Q: What does PBE give for Mg$_{2}$Cd$_{2}$Se$_{3}$Te (space group P3m1, trigonal) (+2.4% biaxial strain in the (0001) plane) (remark: without LO-TO splitting)?
A: The top optical phonon is 288 cm-1.

Task: estimate the MACE-MPA-0 (machine-learned potential) result for TiMoRu3Ir3 (space group P4mm) (remark: without LO-TO splitting).
Answer: top optical phonon 210 cm-1

Task: estimate the PET-MAD-S 1.6 (machine-learned potential) result for Cs2RbInF6 (space group Fm-3m) (remark: without LO-TO splitting).
Answer: top optical phonon 504 cm-1

Q: What does PBEsol give for MgZnSi$_{2}$O$_{6}$ (space group R3, rhombohedral) (remark: without LO-TO splitting)?
A: The top optical phonon is 773 cm-1.

Q: What does PET-OMat-S (machine-learned potential) give for SrY$_{2}$CoO$_{5}$ (space group Immm, orthorhombic) (remark: without LO-TO splitting)?
A: The top optical phonon is 783 cm-1.

Task: estimate the PET-OMat-S (machine-learned potential) result for CrTaC$_{2}$ (space group P4/mmm, tetragonal) (remark: without LO-TO splitting).
Answer: top optical phonon 643 cm-1

When HfSiO4 (I41/amd) is measured, the highest zone-centre phonon is 1018 cm⁻¹ (Raman spectroscopy).
Task: estimate the SevenNet-l3i5 (machine-learned potential) result for HfSiO$_{4}$ (space group C2, monoclinic) (remark: without LO-TO splitting).
Answer: top optical phonon 1123 cm-1

Task: estimate the PBE result for hexagonal La$_{2}$O$_{2}$S (space group P$\bar{3}$m1, trigonal) (-0.75% biaxial strain in the (0001) plane) (remark: without LO-TO splitting).
Answer: top optical phonon 389 cm-1